{"compound": "cubic AlAs", "system": "(110)-oriented surface, 16.2 Å film", "method": "r²SCAN", "electron affinity [eV]": 4.27, "lab value": "AlAs (zincblende, F-43m): electron affinity = 3.5 eV (298 K)"}
{"compound": "AgZr2", "space_group": "I4/mmm, tetragonal", "method": "GGA-PBEsol", "volume [Å³/atom]": 20.6, "lab value": "volume = 21.08 Å³/atom (diffraction)"}
{"compound": "Sn4Ge3Si5", "space_group": "Cm, monoclinic", "system": "neutral Ge monovacancy (V_{Ge}) (next to 3 Si and 1 Sn), 36-atom cell", "method": "r²SCAN", "remark": "doubtful", "net spin moment of the cell [μB]": 0.222, "largest spin moment on one atom [μB]": 0.038}
{"compound": "IrNi2Cu", "space_group": "Pmmm", "method": "MACE-MPA-0 (machine-learned potential)", "shear modulus (Hill average) [GPa]": 87.96, "Young's modulus (Hill average) [GPa]": 231.1, "Poisson's ratio (Hill average)": 0.314, "longitudinal speed of sound in a polycrystal [km/s]": 5.051, "transverse speed of sound in a polycrystal [km/s]": 2.631, "elastic Debye temperature [K]": 380.8}
{"compound": "AlGaN2", "space_group": "P3m1, trigonal", "system": "(11-20)-oriented surface, 9.5 Å film", "method": "r2SCAN+D3(BJ)", "remark": "doubtful: it includes the strain energy of another functional's geometry", "surface energy [J/m2]": 2.44}
{"compound": "VTiGe4", "space_group": "F222, orthorhombic", "system": "(110)-oriented surface, 8.5 Å film", "method": "optB88-vdW", "density of states within about 0.2 eV of the Fermi level [states/eV per atom]": 0.603, "spin polarisation near the Fermi level [%]": 8.88, "largest spin moment on one atom [μB]": 1.617}
{"compound": "orthorhombic PbCsBr3", "system": "(010)-oriented surface, 6.8 Å film", "method": "GGA-PBEsol", "mean distance to the nearest neighbour [Å]": 2.980, "distance between the film's outermost nuclei [Å]": 7.104, "shortest distance between two atoms [Å]": 2.786}
{"compound": "SnSSe", "space_group": "Cm, monoclinic", "method": "optB88-vdW", "remark": "doubtful: it includes the strain energy of another functional's geometry", "energy of formation [eV/atom]": -0.44}
{"compound": "MoVB4", "space_group": "Pmmm, orthorhombic", "system": "W on the vanadium site (W_{V}), 1 in 4", "method": "r2SCAN+SOC", "substitution energy [eV]": 2.13}
{"compound": "delafossite AlAgO2", "space_group": "R-3m, rhombohedral", "system": "(11-20)-oriented surface, 5.8 Å film", "method": "HSE06@PBE", "ionization energy [eV]": 6.43}
{"compound": "TiGeSi", "space_group": "C2/c", "method": "GGA-PBE", "density of states within about 0.2 eV of the Fermi level [states/eV per atom]": 0.359}
{"compound": "orthorhombic ZnSiN2", "space_group": "Pna2_1, orthorhombic", "system": "(100)-oriented surface, 7.9 Å film", "method": "GGA-PBEsol", "mean distance to the nearest neighbour [Å]": 1.747, "distance between the film's outermost nuclei [Å]": 6.360, "shortest distance between two atoms [Å]": 1.646}